Simulation summary

Crystal & Space group & Case & Theory & Remark & Result & experiment \\
\hline
Cu$_6$Ag & R-3 & (11-20) face, 6.8 Å film & EAM (force field) & - & surface energy σ 1.30 J/m^2 & - \\
Rh$_5$CoW$_6$ & P1 & - & DFT-PBEsol & - & calculated band gap E$_g$ 0.00 eV & - \\
ZrGe2Si3N8 & Imm2 & C substituting for N (next to 1 Ge and 3 Si), 1 in 16 & DFT-r2SCAN & - & calculated maximum bandgap in the neighbourhood of the Fermi energy 1.577 eV; calculated energy gap between occupied and unoccupied states 0.000 eV & - \\
monoclinic TaBiBa$_2$O$_6$ & - & - & DD-r2SCANH & - & calculated maximum bandgap in the neighbourhood of the Fermi energy 4.127 eV; calculated energy gap between occupied and unoccupied states 4.127 eV & TaBiBa2O6 (R-3): band gap = 3.2 eV (film, 40 nm, optical absorption) \\
NiY$_2$BaO$_5$ & Immm & (100) face, 3.7 Å film & PBEsol+DMFT & not the ground state & largest paramagnetic-state d-shell local moment at long times 1.879 μB; largest unscreened (instantaneous) d-shell local moment 1.918 μB & - \\
Ga4NAs2Sb & I-42m & - & DFT (LDA) & - & calculated band gap E$_g$ 0.16 eV & - \\
TaAlCa$_2$O$_6$ & P2$_1$/c & (010) face, 8.1 Å film & r2SCAN+rVV10 & - & electron affinity 2.53 eV & - \\
hexagonal SnNi$_3$ & - & In-for-Sn substitution (InSn), 1 in 6 & vdW-DF3-opt1 & doubtful: the average over energy may be far from the value at the Fermi level itself, and can even change the other way & density of states N(E) averaged over approximately E$_F$ ± 0.4 eV 0.876 states/eV per atom & - \\
MgGaNO & Pca21 & (100) surface, 11.2 Å film & r2SCAN+SOC & doubtful: it includes the strain energy of another functional's geometry & surface energy σ 1.68 J/m^2 & - \\
Al2PAs & C2/m & neutral P vacancy, 32-atom cell & r2SCAN+SOC & - & density of states N(E) averaged over approximately E$_F$ ± 0.4 eV 0.123 states/eV per atom & - \\
AuYSrSe$_3$ & P2$_1$/m & (010) face, 4.1 Å film & DFT-r2SCAN & - & surface energy σ 0.55 J/m^2 & - \\
NiCuO$_2$ & C2/m & - & DFT-PBEsol & - & density of states N(E) averaged over approximately E$_F$ ± 0.2 eV 0.312 states/eV per atom; mean carrier speed at the Fermi energy 2.469 10⁵ m/s; spin polarisation in the vicinity of the Fermi level 83.16 %; maximum site-projected spin moment 1.098 μB & - \\
AgAu & Imma & (001) face, 16.2 Å film & MS-B86bl & doubtful: it includes the strain energy of another functional's geometry & surface energy σ 0.97 J/m^2 & - \\
Al$_3$GaPd$_4$La$_2$ & C222 & K-for-La substitution (KLa), 1 in 6 & DFT-PBEsol & doubtful: the cells may differ in a second way, such as a distortion that only some of them made, so their differences needn't come from the stated change & density of states N(E) averaged over approximately E$_F$ ± 0.4 eV 0.642 states/eV per atom & - \\
W$_2$ZnMgO$_8$ & P2 & - & DFT-PBEsol & - & hole effective mass m$_h$* harmonically averaged over directions 2.271 mₑ; ΔH$_{mix}$ relative to ZnWO$_4$ (P2/c) and MgWO$_4$ (P2/c) -0.556 meV/atom & - \\
Al$_4$Ir$_8$WMo$_2$Nb & I4/mmm & - & DFT-r2SCAN & - & volume per atom 14.3 Å^3/atom & - \\